First-principles data

Crystal, Symmetry, System, measured, Theory, Remark, Result
beta-Ga2O3, C2/m, +1.5% biaxial strain in the (010) plane, "unstrained Ga2O3 (β, C2/m): thermal conductivity = 21 W/(m K)", PET-OMAD-S (machine-learned potential), -, "average κL at 300 K 14.05 W/m-K; mean phonon thermal conductivity κph at 300 K, excluding phonon-isotope scattering 14.18 W/m-K"
coloradoite (mercury telluride), -, +0.5% isotropic strain within the (110) plane, unstrained HgTe (F-43m): thermal conductivity = 0.02 W/(cm K), PET-OMat-S (machine-learned potential), -, "average κL at 300 K 1.665 W/m-K; mean phonon thermal conductivity κph at 300 K, excluding phonon-isotope scattering 1.669 W/m-K"
BeZnTe2, P3m1, -1.5% biaxial strain in the (0001) plane, -, r2SCAN meta-GGA, -, "average κL at 300 K 22.69 W/m-K; κph(300 K) perpendicular to the c axis 24.91 W/m-K; lattice thermal conductivity parallel to c (300 K) 18.27 W/m-K; mean phonon thermal conductivity κph at 300 K, excluding phonon-isotope scattering 25.27 W/m-K"
K2NiF4-type strontium orthotitanate, -, strained +1.5% in shear between [001] and [110], "Sr2TiO4 (I4/mmm): thermal conductivity = 2.9 W/(m K) (film, 200 nm, along c, 295 K, time-domain thermoreflectance)", PET-OMat-S (machine-learned potential), -, "average κL at 300 K 4.411 W/m-K; κph(300 K) perpendicular to the c axis 5.093 W/m-K; lattice thermal conductivity parallel to c (300 K) 3.049 W/m-K; mean phonon thermal conductivity κph at 300 K, excluding phonon-isotope scattering 4.421 W/m-K"
normal spinel Mg2SnO4, Fd-3m, -, -, PET-OMAD-S (machine-learned potential), -, "average κL at 300 K 26.42 W/m-K; mean phonon thermal conductivity κph at 300 K, excluding phonon-isotope scattering 27.69 W/m-K"
tetragonal ordered Hf0.5Zr0.5O2, #115, -, -, r2SCAN meta-GGA, doubtful: two programs disagree under PBEsol, "average κL at 300 K 3.774 W/m-K; κph(300 K) perpendicular to the c axis 4.105 W/m-K; mean phonon thermal conductivity κph at 300 K, excluding phonon-isotope scattering 3.779 W/m-K"
orthorhombic ordered Mg0.5Zn0.5O, #65, +0.75% isotropic strain within the (001) plane, -, r2SCAN meta-GGA, -, "average κL at 300 K 28.86 W/m-K; mean phonon thermal conductivity κph at 300 K, excluding phonon-isotope scattering 30.62 W/m-K"
dolomite CaMgC2O6, R-3, +0.5% uniaxial strain along [0001], "CaMgC2O6 (R-3): thermal conductivity = 5.1 W/(m K) (polycrystal, 308 K, measured on a machined disk); unstrained CaMgC2O6 (dolomite, R-3): thermal conductivity = 4.7 W/(m K) (single crystal, in the basal plane, 298 K), thermal conductivity = 4.3 W/(m K) (single crystal, along c, 298 K)", PET-OMAD-S (machine-learned potential), -, "average κL at 300 K 5.851 W/m-K; κph(300 K) perpendicular to the c axis 6.056 W/m-K; lattice thermal conductivity parallel to c (300 K) 5.441 W/m-K; mean phonon thermal conductivity κph at 300 K, excluding phonon-isotope scattering 5.882 W/m-K"
3R-molybdenum disulphide, -, uniaxial strain ∥ [0001]: +3%, "unstrained MoS2 (P63/mmc): thermal conductivity = 52 W/(m K) (298 K, few-layer), thermal conductivity = 50 W/(m K) (in the basal plane, bulk), thermal conductivity = 4 W/(m K) (along c, bulk)", PET-OMat-S+D3(BJ) (machine-learned potential), -, "average κL at 300 K 63.99 W/m-K; κph(300 K) perpendicular to the c axis 95.42 W/m-K; lattice thermal conductivity parallel to c (300 K) 1.135 W/m-K; mean phonon thermal conductivity κph at 300 K, excluding phonon-isotope scattering 75.96 W/m-K"
cubic magnesium telluride, #216, -, -, r2SCAN meta-GGA, -, "average κL at 300 K 19.19 W/m-K; mean phonon thermal conductivity κph at 300 K, excluding phonon-isotope scattering 20.35 W/m-K"
orthorhombic Sn2SiC3, #44, -, -, r2SCAN meta-GGA, -, "average κL at 300 K 96.69 W/m-K; mean phonon thermal conductivity κph at 300 K, excluding phonon-isotope scattering 156.0 W/m-K"
zincblende beryllium selenide, -, +1.5% isotropic strain within the (001) plane, -, PET-OMat-S (machine-learned potential), -, "average κL at 300 K 96.73 W/m-K; κph(300 K) perpendicular to the c axis 96.85 W/m-K; lattice thermal conductivity parallel to c (300 K) 96.49 W/m-K; mean phonon thermal conductivity κph at 300 K, excluding phonon-isotope scattering 224.4 W/m-K"
tetragonal Mg2SnSiN4, #121, 15 GPa, -, PET-OMAD-S (machine-learned potential), -, "average κL at 300 K 54.14 W/m-K; κph(300 K) perpendicular to the c axis 58.45 W/m-K; lattice thermal conductivity parallel to c (300 K) 45.51 W/m-K; mean phonon thermal conductivity κph at 300 K, excluding phonon-isotope scattering 60.80 W/m-K"
InGaAsSb, R3m, -, -, DFT (PBEsol), "doubtful: two programs disagree under PBEsol; metallic, and in good metals electrons carry most of the heat; the lattice part leaves out scattering by electrons, so may be too high", "average κL at 300 K 8.015 W/m-K; κph(300 K) perpendicular to the c axis 8.229 W/m-K; lattice thermal conductivity parallel to c (300 K) 7.585 W/m-K; mean phonon thermal conductivity κph at 300 K, excluding phonon-isotope scattering 8.057 W/m-K"
tungstenite (tungsten disulfide), #194, -, "thermal conductivity = 53 W/(m K) (bilayer), thermal conductivity = 124 W/(m K) (in the basal plane, 295 K)", r2SCAN+D3(BJ), -, "average κL at 300 K 134.1 W/m-K; κph(300 K) perpendicular to the c axis 199.4 W/m-K; mean phonon thermal conductivity κph at 300 K, excluding phonon-isotope scattering 185.9 W/m-K"
cubic RhAsS, #198, -, -, PET-MAD-S 1.6 (machine-learned potential), -, "average κL at 300 K 31.08 W/m-K; mean phonon thermal conductivity κph at 300 K, excluding phonon-isotope scattering 31.16 W/m-K"